Calculations on MgHg2CdTe4 in I-42m (temperature: 300, grain: 20) with PBEsol yield a κ<sub>L</sub> in the highest-conductivity direction (BTE, PBEsol, 300 K) of 1.15 W/(m K), an orientation-averaged κ<sub>ph</sub> at 300 K with all elements monoisotopic, from PBEsol Boltzmann transport of 1.06 W/(m K), a τ<sub>4ph</sub>⁻¹/τ<sub>tot</sub>⁻¹ of heat-carrying modes (300 K, BTE, PBEsol) of 33.1 %, a MFP above which phonons contribute half of κ<sub>L</sub> at 300 K from the Boltzmann transport equation with PBEsol of 55.6 nm, a κ<sub>L</sub> along a at 300 K (PBEsol, phonon BTE) of 1.15 W/(m K) and a b-axis lattice thermal conductivity κ<sub>lat</sub> at 300 K (PBEsol, phonon BTE) of 1.15 W/(m K).
With PBEsol, we obtain for tetragonal CdCuAgSiTe<sub>4</sub> in I-4, no. 82 (temperature: 300) a κ<sub>L</sub> in the highest-conductivity direction (BTE, PBEsol, 300 K) of 2.56 W/(m K), an orientation-averaged κ<sub>ph</sub> at 300 K with all elements monoisotopic, from PBEsol Boltzmann transport of 2.47 W/(m K), a τ<sub>4ph</sub>⁻¹/τ<sub>tot</sub>⁻¹ of heat-carrying modes (300 K, BTE, PBEsol) of 20.7 %, a MFP above which phonons contribute half of κ<sub>L</sub> at 300 K from the Boltzmann transport equation with PBEsol of 109.9 nm, a κ<sub>L</sub> along a at 300 K (PBEsol, phonon BTE) of 2.56 W/(m K) and a b-axis lattice thermal conductivity κ<sub>lat</sub> at 300 K (PBEsol, phonon BTE) of 2.56 W/(m K).
With PBEsol, we obtain for tetragonal BeZnTe<sub>2</sub> in P-4m2, no. 115 (temperature: 300) a κ<sub>L</sub> in the highest-conductivity direction (BTE, PBEsol, 300 K) of 22.59 W/(m K), an orientation-averaged κ<sub>ph</sub> at 300 K with all elements monoisotopic, from PBEsol Boltzmann transport of 22.93 W/(m K), a τ<sub>4ph</sub>⁻¹/τ<sub>tot</sub>⁻¹ of heat-carrying modes (300 K, BTE, PBEsol) of 12.9 %, a MFP above which phonons contribute half of κ<sub>L</sub> at 300 K from the Boltzmann transport equation with PBEsol of 158.7 nm, a κ<sub>L</sub> along a at 300 K (PBEsol, phonon BTE) of 22.59 W/(m K) and a b-axis lattice thermal conductivity κ<sub>lat</sub> at 300 K (PBEsol, phonon BTE) of 22.59 W/(m K).
Calculations on cubic ZrOSe in P2<sub>1</sub>3, no. 198 (temperature: 300) with PBEsol yield a κ<sub>L</sub> in the highest-conductivity direction (BTE, PBEsol, 300 K) of 7.59 W/(m K), an orientation-averaged κ<sub>ph</sub> at 300 K with all elements monoisotopic, from PBEsol Boltzmann transport of 7.82 W/(m K), a τ<sub>4ph</sub>⁻¹/τ<sub>tot</sub>⁻¹ of heat-carrying modes (300 K, BTE, PBEsol) of 2.6 %, a MFP above which phonons contribute half of κ<sub>L</sub> at 300 K from the Boltzmann transport equation with PBEsol of 42.5 nm, a κ<sub>L</sub> along a at 300 K (PBEsol, phonon BTE) of 7.59 W/(m K) and a b-axis lattice thermal conductivity κ<sub>lat</sub> at 300 K (PBEsol, phonon BTE) of 7.59 W/(m K).
With PBEsol, we obtain for Ga2TeSe2 in I41md (temperature: 300) a κ<sub>L</sub> in the highest-conductivity direction (BTE, PBEsol, 300 K) of 1.68 W/(m K), an orientation-averaged κ<sub>ph</sub> at 300 K with all elements monoisotopic, from PBEsol Boltzmann transport of 1.63 W/(m K), a τ<sub>4ph</sub>⁻¹/τ<sub>tot</sub>⁻¹ of heat-carrying modes (300 K, BTE, PBEsol) of 20.5 %, a MFP above which phonons contribute half of κ<sub>L</sub> at 300 K from the Boltzmann transport equation with PBEsol of 74.1 nm, a κ<sub>L</sub> along a at 300 K (PBEsol, phonon BTE) of 1.68 W/(m K) and a b-axis lattice thermal conductivity κ<sub>lat</sub> at 300 K (PBEsol, phonon BTE) of 1.68 W/(m K).
With PBEsol, we obtain for LiH in Fm-3m (temperature: 300) a κ<sub>L</sub> in the highest-conductivity direction (BTE, PBEsol, 300 K) of 25.96 W/(m K), an orientation-averaged κ<sub>ph</sub> at 300 K with all elements monoisotopic, from PBEsol Boltzmann transport of 32.18 W/(m K), a τ<sub>4ph</sub>⁻¹/τ<sub>tot</sub>⁻¹ of heat-carrying modes (300 K, BTE, PBEsol) of 14.3 %, a MFP above which phonons contribute half of κ<sub>L</sub> at 300 K from the Boltzmann transport equation with PBEsol of 27.5 nm, a κ<sub>L</sub> along a at 300 K (PBEsol, phonon BTE) of 25.96 W/(m K) and a b-axis lattice thermal conductivity κ<sub>lat</sub> at 300 K (PBEsol, phonon BTE) of 25.96 W/(m K). In experiments on it, the thermal conductivity is 14.3 W/(m K) (single crystal, 300 K).
With PBEsol, we obtain for CdZn3Se4 in P-43m (temperature: 300) a κ<sub>L</sub> in the highest-conductivity direction (BTE, PBEsol, 300 K) of 8.33 W/(m K), an orientation-averaged κ<sub>ph</sub> at 300 K with all elements monoisotopic, from PBEsol Boltzmann transport of 8.52 W/(m K), a τ<sub>4ph</sub>⁻¹/τ<sub>tot</sub>⁻¹ of heat-carrying modes (300 K, BTE, PBEsol) of 17.5 %, a MFP above which phonons contribute half of κ<sub>L</sub> at 300 K from the Boltzmann transport equation with PBEsol of 139.1 nm, a κ<sub>L</sub> along a at 300 K (PBEsol, phonon BTE) of 8.33 W/(m K) and a b-axis lattice thermal conductivity κ<sub>lat</sub> at 300 K (PBEsol, phonon BTE) of 8.33 W/(m K).
Calculations on orthorhombic Mg<sub>2</sub>PN<sub>3</sub> in Cmc2<sub>1</sub>, no. 36 (temperature: 300, grain: 20) with PBEsol yield a κ<sub>L</sub> in the highest-conductivity direction (BTE, PBEsol, 300 K) of 29.59 W/(m K), an orientation-averaged κ<sub>ph</sub> at 300 K with all elements monoisotopic, from PBEsol Boltzmann transport of 26.21 W/(m K), a τ<sub>4ph</sub>⁻¹/τ<sub>tot</sub>⁻¹ of heat-carrying modes (300 K, BTE, PBEsol) of 5.4 %, a MFP above which phonons contribute half of κ<sub>L</sub> at 300 K from the Boltzmann transport equation with PBEsol of 96.9 nm, a κ<sub>L</sub> along a at 300 K (PBEsol, phonon BTE) of 20.86 W/(m K) and a b-axis lattice thermal conductivity κ<sub>lat</sub> at 300 K (PBEsol, phonon BTE) of 26.36 W/(m K).
Calculations on rhombohedral Zn<sub>2</sub>TeSe in R3m, no. 160 (temperature: 300) with PBEsol yield a κ<sub>L</sub> in the highest-conductivity direction (BTE, PBEsol, 300 K) of 11.28 W/(m K), an orientation-averaged κ<sub>ph</sub> at 300 K with all elements monoisotopic, from PBEsol Boltzmann transport of 11.45 W/(m K), a τ<sub>4ph</sub>⁻¹/τ<sub>tot</sub>⁻¹ of heat-carrying modes (300 K, BTE, PBEsol) of 18.7 %, a MFP above which phonons contribute half of κ<sub>L</sub> at 300 K from the Boltzmann transport equation with PBEsol of 106.7 nm, a κ<sub>L</sub> along a at 300 K (PBEsol, phonon BTE) of 11.28 W/(m K) and a b-axis lattice thermal conductivity κ<sub>lat</sub> at 300 K (PBEsol, phonon BTE) of 11.28 W/(m K).
With PBEsol, we obtain for tetragonal Ag2BeSiSe4 in I-4, #82 (temperature: 300) a κ<sub>L</sub> in the highest-conductivity direction (BTE, PBEsol, 300 K) of 0.95 W/(m K), an orientation-averaged κ<sub>ph</sub> at 300 K with all elements monoisotopic, from PBEsol Boltzmann transport of 0.88 W/(m K), a τ<sub>4ph</sub>⁻¹/τ<sub>tot</sub>⁻¹ of heat-carrying modes (300 K, BTE, PBEsol) of 29.6 %, a MFP above which phonons contribute half of κ<sub>L</sub> at 300 K from the Boltzmann transport equation with PBEsol of 6.6 nm, a κ<sub>L</sub> along a at 300 K (PBEsol, phonon BTE) of 0.95 W/(m K) and a b-axis lattice thermal conductivity κ<sub>lat</sub> at 300 K (PBEsol, phonon BTE) of 0.95 W/(m K).
Calculations on monoclinic Ga<sub>2</sub>O<sub>3</sub> (temperature: 300) with PBEsol yield a κ<sub>L</sub> in the highest-conductivity direction (BTE, PBEsol, 300 K) of 20.94 W/(m K), an orientation-averaged κ<sub>ph</sub> at 300 K with all elements monoisotopic, from PBEsol Boltzmann transport of 16.35 W/(m K), a τ<sub>4ph</sub>⁻¹/τ<sub>tot</sub>⁻¹ of heat-carrying modes (300 K, BTE, PBEsol) of 5.4 %, a MFP above which phonons contribute half of κ<sub>L</sub> at 300 K from the Boltzmann transport equation with PBEsol of 65.4 nm, a κ<sub>L</sub> along a at 300 K (PBEsol, phonon BTE) of 12.32 W/(m K) and a b-axis lattice thermal conductivity κ<sub>lat</sub> at 300 K (PBEsol, phonon BTE) of 20.94 W/(m K). Measurements on it find a thermal conductivity of 0.2 W/(cm K), or 20 W/(m K) (β).
With PBEsol, we obtain for orthorhombic Zn<sub>2</sub>NI in Pnma, no. 62 (temperature: 300) a κ<sub>L</sub> in the highest-conductivity direction (BTE, PBEsol, 300 K) of 1.86 W/(m K), an orientation-averaged κ<sub>ph</sub> at 300 K with all elements monoisotopic, from PBEsol Boltzmann transport of 1.63 W/(m K), a τ<sub>4ph</sub>⁻¹/τ<sub>tot</sub>⁻¹ of heat-carrying modes (300 K, BTE, PBEsol) of 37.0 %, a MFP above which phonons contribute half of κ<sub>L</sub> at 300 K from the Boltzmann transport equation with PBEsol of 5.2 nm, a κ<sub>L</sub> along a at 300 K (PBEsol, phonon BTE) of 1.41 W/(m K) and a b-axis lattice thermal conductivity κ<sub>lat</sub> at 300 K (PBEsol, phonon BTE) of 1.86 W/(m K).
With PBEsol, we obtain for tetragonal Hg<sub>3</sub>MgS<sub>4</sub> in I-42m, no. 121 (temperature: 300) a κ<sub>L</sub> in the highest-conductivity direction (BTE, PBEsol, 300 K) of 0.91 W/(m K), an orientation-averaged κ<sub>ph</sub> at 300 K with all elements monoisotopic, from PBEsol Boltzmann transport of 0.90 W/(m K), a τ<sub>4ph</sub>⁻¹/τ<sub>tot</sub>⁻¹ of heat-carrying modes (300 K, BTE, PBEsol) of 42.6 %, a MFP above which phonons contribute half of κ<sub>L</sub> at 300 K from the Boltzmann transport equation with PBEsol of 38.3 nm, a κ<sub>L</sub> along a at 300 K (PBEsol, phonon BTE) of 0.88 W/(m K) and a b-axis lattice thermal conductivity κ<sub>lat</sub> at 300 K (PBEsol, phonon BTE) of 0.88 W/(m K).
With PBEsol, we obtain for monoclinic W<sub>2</sub>Rb<sub>2</sub>O<sub>7</sub> in P2<sub>1</sub>/c, no. 14 (temperature: 300) a κ<sub>L</sub> in the highest-conductivity direction (BTE, PBEsol, 300 K) of 3.63 W/(m K), an orientation-averaged κ<sub>ph</sub> at 300 K with all elements monoisotopic, from PBEsol Boltzmann transport of 2.12 W/(m K), a τ<sub>4ph</sub>⁻¹/τ<sub>tot</sub>⁻¹ of heat-carrying modes (300 K, BTE, PBEsol) of 13.0 %, a MFP above which phonons contribute half of κ<sub>L</sub> at 300 K from the Boltzmann transport equation with PBEsol of 3.4 nm, a κ<sub>L</sub> along a at 300 K (PBEsol, phonon BTE) of 3.63 W/(m K) and a b-axis lattice thermal conductivity κ<sub>lat</sub> at 300 K (PBEsol, phonon BTE) of 0.58 W/(m K).
With PBEsol, we obtain for triclinic ZnCu<sub>2</sub>GeTeS<sub>3</sub> in P1, no. 1 (temperature: 300) a κ<sub>L</sub> in the highest-conductivity direction (BTE, PBEsol, 300 K) of 7.63 W/(m K), an orientation-averaged κ<sub>ph</sub> at 300 K with all elements monoisotopic, from PBEsol Boltzmann transport of 7.40 W/(m K), a τ<sub>4ph</sub>⁻¹/τ<sub>tot</sub>⁻¹ of heat-carrying modes (300 K, BTE, PBEsol) of 14.2 %, a MFP above which phonons contribute half of κ<sub>L</sub> at 300 K from the Boltzmann transport equation with PBEsol of 147.9 nm, a κ<sub>L</sub> along a at 300 K (PBEsol, phonon BTE) of 7.18 W/(m K) and a b-axis lattice thermal conductivity κ<sub>lat</sub> at 300 K (PBEsol, phonon BTE) of 7.49 W/(m K).
Calculations on tetragonal AlAg<sub>2</sub>BSe<sub>4</sub> in I-4, no. 82 (temperature: 300) with PBEsol yield a κ<sub>L</sub> in the highest-conductivity direction (BTE, PBEsol, 300 K) of 0.83 W/(m K), an orientation-averaged κ<sub>ph</sub> at 300 K with all elements monoisotopic, from PBEsol Boltzmann transport of 0.76 W/(m K), a τ<sub>4ph</sub>⁻¹/τ<sub>tot</sub>⁻¹ of heat-carrying modes (300 K, BTE, PBEsol) of 25.0 %, a MFP above which phonons contribute half of κ<sub>L</sub> at 300 K from the Boltzmann transport equation with PBEsol of 4.3 nm, a κ<sub>L</sub> along a at 300 K (PBEsol, phonon BTE) of 0.83 W/(m K) and a b-axis lattice thermal conductivity κ<sub>lat</sub> at 300 K (PBEsol, phonon BTE) of 0.83 W/(m K).
Calculations on trigonal Bi<sub>2</sub>Mg<sub>2</sub>Ca in P-3m1, no. 164 (temperature: 300) with PBEsol yield a κ<sub>L</sub> in the highest-conductivity direction (BTE, PBEsol, 300 K) of 4.19 W/(m K), an orientation-averaged κ<sub>ph</sub> at 300 K with all elements monoisotopic, from PBEsol Boltzmann transport of 3.98 W/(m K), a τ<sub>4ph</sub>⁻¹/τ<sub>tot</sub>⁻¹ of heat-carrying modes (300 K, BTE, PBEsol) of 13.7 %, a MFP above which phonons contribute half of κ<sub>L</sub> at 300 K from the Boltzmann transport equation with PBEsol of 40.0 nm, a κ<sub>L</sub> along a at 300 K (PBEsol, phonon BTE) of 3.84 W/(m K) and a b-axis lattice thermal conductivity κ<sub>lat</sub> at 300 K (PBEsol, phonon BTE) of 3.84 W/(m K). When it is measured, the thermal conductivity is 2.9 W/(m K) (polycrystal, 302 K, less the electrons' part).
With PBEsol, we obtain for monoclinic BiNaO<sub>2</sub> in C2/c, no. 15 (temperature: 300, grain: 20) a κ<sub>L</sub> in the highest-conductivity direction (BTE, PBEsol, 300 K) of 2.93 W/(m K), an orientation-averaged κ<sub>ph</sub> at 300 K with all elements monoisotopic, from PBEsol Boltzmann transport of 2.12 W/(m K), a τ<sub>4ph</sub>⁻¹/τ<sub>tot</sub>⁻¹ of heat-carrying modes (300 K, BTE, PBEsol) of 12.3 %, a MFP above which phonons contribute half of κ<sub>L</sub> at 300 K from the Boltzmann transport equation with PBEsol of 14.0 nm, a κ<sub>L</sub> along a at 300 K (PBEsol, phonon BTE) of 2.00 W/(m K) and a b-axis lattice thermal conductivity κ<sub>lat</sub> at 300 K (PBEsol, phonon BTE) of 1.43 W/(m K).
Calculations on Ba3Al3N5 in P-1 (temperature: 300) with PBEsol yield a κ<sub>L</sub> in the highest-conductivity direction (BTE, PBEsol, 300 K) of 4.28 W/(m K), an orientation-averaged κ<sub>ph</sub> at 300 K with all elements monoisotopic, from PBEsol Boltzmann transport of 3.73 W/(m K), a τ<sub>4ph</sub>⁻¹/τ<sub>tot</sub>⁻¹ of heat-carrying modes (300 K, BTE, PBEsol) of 6.0 %, a MFP above which phonons contribute half of κ<sub>L</sub> at 300 K from the Boltzmann transport equation with PBEsol of 54.9 nm, a κ<sub>L</sub> along a at 300 K (PBEsol, phonon BTE) of 3.54 W/(m K) and a b-axis lattice thermal conductivity κ<sub>lat</sub> at 300 K (PBEsol, phonon BTE) of 3.70 W/(m K).
With PBEsol, we obtain for tetragonal BiIn<sub>2</sub>As in I-42d, no. 122 (temperature: 300) (remark: without scattering by electrons) a κ<sub>L</sub> in the highest-conductivity direction (BTE, PBEsol, 300 K) of 3.61 W/(m K), an orientation-averaged κ<sub>ph</sub> at 300 K with all elements monoisotopic, from PBEsol Boltzmann transport of 3.60 W/(m K), a κ<sub>L</sub> along a at 300 K (PBEsol, phonon BTE) of 3.61 W/(m K), a b-axis lattice thermal conductivity κ<sub>lat</sub> at 300 K (PBEsol, phonon BTE) of 3.61 W/(m K) and a lattice thermal conductivity κ<sub>l</sub> parallel to c at T = 300 K from Boltzmann transport calculations with the PBEsol functional of 3.58 W/(m K).
With PBEsol, we obtain for monoclinic Ga<sub>2</sub>Cu<sub>2</sub>SeS<sub>3</sub> in C2, no. 5 (temperature: 300) a κ<sub>L</sub> in the highest-conductivity direction (BTE, PBEsol, 300 K) of 11.99 W/(m K), an orientation-averaged κ<sub>ph</sub> at 300 K with all elements monoisotopic, from PBEsol Boltzmann transport of 11.08 W/(m K), a τ<sub>4ph</sub>⁻¹/τ<sub>tot</sub>⁻¹ of heat-carrying modes (300 K, BTE, PBEsol) of 13.9 %, a MFP above which phonons contribute half of κ<sub>L</sub> at 300 K from the Boltzmann transport equation with PBEsol of 247.4 nm, a κ<sub>L</sub> along a at 300 K (PBEsol, phonon BTE) of 11.09 W/(m K) and a b-axis lattice thermal conductivity κ<sub>lat</sub> at 300 K (PBEsol, phonon BTE) of 9.96 W/(m K).
Calculations on Ni2SiO4 in Fd-3m (temperature: 300) with PBEsol (remark: without scattering by spins) yield a κ<sub>L</sub> in the highest-conductivity direction (BTE, PBEsol, 300 K) of 22.00 W/(m K), an orientation-averaged κ<sub>ph</sub> at 300 K with all elements monoisotopic, from PBEsol Boltzmann transport of 22.47 W/(m K), a κ<sub>L</sub> along a at 300 K (PBEsol, phonon BTE) of 22.00 W/(m K), a b-axis lattice thermal conductivity κ<sub>lat</sub> at 300 K (PBEsol, phonon BTE) of 22.00 W/(m K) and a lattice thermal conductivity κ<sub>l</sub> parallel to c at T = 300 K from Boltzmann transport calculations with the PBEsol functional of 22.00 W/(m K).
With PBEsol, we obtain for tetragonal HgMgTe<sub>2</sub> in I-42d, no. 122 (temperature: 300) a κ<sub>L</sub> in the highest-conductivity direction (BTE, PBEsol, 300 K) of 0.93 W/(m K), an orientation-averaged κ<sub>ph</sub> at 300 K with all elements monoisotopic, from PBEsol Boltzmann transport of 0.92 W/(m K), a τ<sub>4ph</sub>⁻¹/τ<sub>tot</sub>⁻¹ of heat-carrying modes (300 K, BTE, PBEsol) of 33.4 %, a MFP above which phonons contribute half of κ<sub>L</sub> at 300 K from the Boltzmann transport equation with PBEsol of 53.3 nm, a κ<sub>L</sub> along a at 300 K (PBEsol, phonon BTE) of 0.91 W/(m K) and a b-axis lattice thermal conductivity κ<sub>lat</sub> at 300 K (PBEsol, phonon BTE) of 0.91 W/(m K).
Calculations on orthorhombic Pt<sub>3</sub>ZnO<sub>6</sub> in Cmmm, no. 65 (temperature: 300) with PBEsol yield a κ<sub>L</sub> in the highest-conductivity direction (BTE, PBEsol, 300 K) of 29.93 W/(m K), an orientation-averaged κ<sub>ph</sub> at 300 K with all elements monoisotopic, from PBEsol Boltzmann transport of 24.07 W/(m K), a τ<sub>4ph</sub>⁻¹/τ<sub>tot</sub>⁻¹ of heat-carrying modes (300 K, BTE, PBEsol) of 10.4 %, a MFP above which phonons contribute half of κ<sub>L</sub> at 300 K from the Boltzmann transport equation with PBEsol of 110.6 nm, a κ<sub>L</sub> along a at 300 K (PBEsol, phonon BTE) of 23.16 W/(m K) and a b-axis lattice thermal conductivity κ<sub>lat</sub> at 300 K (PBEsol, phonon BTE) of 17.88 W/(m K).